Calculated properties

Task: estimate the PW91 result for ScInAl$_2$N$_4$ [Pm].
Answer: volume 13.0 Å³/atom

Task: estimate the r2SCAN result for beta-tridymite SiO2 [P63/mmc] (at 6 GPa).
Answer: volume 16.3 Å³/atom
In experiments on SiO2 (P63/mmc) at ambient pressure, the volume is 15.23 Å³/atom (diffraction).

Task: estimate the PBEsol result for CdO [Fm-3m] (8 GPa).
Answer: volume 12.4 Å³/atom
As measured, CdO (Fm-3m) at ambient pressure has a volume of 12.95 Å³/atom (diffraction).

Q: What does CHGNet 0.3.0 (machine-learned potential) give for MgHg2S2Se [P3m1] (at 2 GPa)?
A: The volume is 25.8 Å³/atom.

Task: estimate the PBEsol result for LiBiTi$_2$O$_6$ [R3] (-1% equibiaxial strain in (0001)).
Answer: volume 11.1 Å³/atom

Task: estimate the PBE result for Ba$_2$CuS$_3$ [P-6] (3 GPa).
Answer: volume 32.6 Å³/atom

Q: What does PBE give for WN [I4/mmm] (+1.2% equibiaxial strain in (001))?
A: The volume is 12.4 Å³/atom.
Experiment gives unstrained WN (P-6m2) a volume of 10.23 Å³/atom (diffraction).

Q: What does MACE-MPA-0 (machine-learned potential) give for CsCl-type CaTl?
A: The volume is 29.7 Å³/atom.
As measured, it has a volume of 28.47 Å³/atom (diffraction).

Q: What does PET-OMat-S (machine-learned potential) give for CdSnAs$_2$ [R-3m]?
A: The volume is 23.5 Å³/atom.

Task: estimate the PBE+U result for K2MnF5 [C2/m].
Answer: volume 16.2 Å³/atom

Task: estimate the r2SCAN result for Zn$_5$HgS$_3$Te$_3$ [P3m1].
Answer: volume 25.1 Å³/atom

Q: What does SevenNet-0 (machine-learned potential) give for TiTaNbCo9 [P4mm]?
A: The volume is 11.9 Å³/atom.

Task: estimate the r2SCAN+rVV10 result for AlB$_2$N$_2$P [Cm].
Answer: volume 13.3 Å³/atom

Task: estimate the PET-OMAD-S (machine-learned potential) result for ordered Hf$_{0.75}$Ti$_{0.25}$N [Pm-3m] (-1.5% equibiaxial strain in (001)).
Answer: volume 10.6 Å³/atom

Q: What does LDA give for 1T-CrTe$_2$ [P-3m1]?
A: The volume is 23.1 Å³/atom.

Q: What does PBE give for ordered Ta$_{0.5}$Nb$_{0.5}$Co$_2$ [F-43m] (+1% [001] uniaxial strain)?
A: The volume is 12.7 Å³/atom.

Task: estimate the PBE+D3(BJ) result for InSb3Se2Te4 [Pm].
Answer: volume 29.2 Å³/atom

Task: estimate the PBEsol result for B1 TlCl.
Answer: volume 31.5 Å³/atom
In experiments on TlCl (Pm-3m), the volume is 29.68 Å³/atom (diffraction).

Q: What does PBEsol give for ordered AlAs$_{0.25}$Sb$_{0.75}$ [Cmmm] (4 GPa)?
A: The volume is 19.6 Å³/atom.

Task: estimate the PBE result for Mn3AgN [P-4m2] (-0.5% biaxial strain in the (001) plane).
Answer: volume 12.4 Å³/atom
Measurements on unstrained Mn3AgN (Pm-3m) find a volume of 12.99 Å³/atom (diffraction).

Q: What does PET-OMat-S+D3(BJ) (machine-learned potential) give for MgCdSn$_2$O$_6$ [Cm] (-3% [100] uniaxial strain)?
A: The volume is 12.9 Å³/atom.

Q: What does SevenNet-l3i5 (machine-learned potential) give for MgZnAl4O8 [F-43m]?
A: The volume is 9.8 Å³/atom.

Task: estimate the CHGNet 0.3.0 (machine-learned potential) result for In$_3$AlPAs$_3$ [P3m1].
Answer: volume 27.0 Å³/atom

Task: estimate the LDA result for MgCuO2 [P3m1] (P3m1 order with 25% unlike pairs) (remark: doubtful).
Answer: volume 11.3 Å³/atom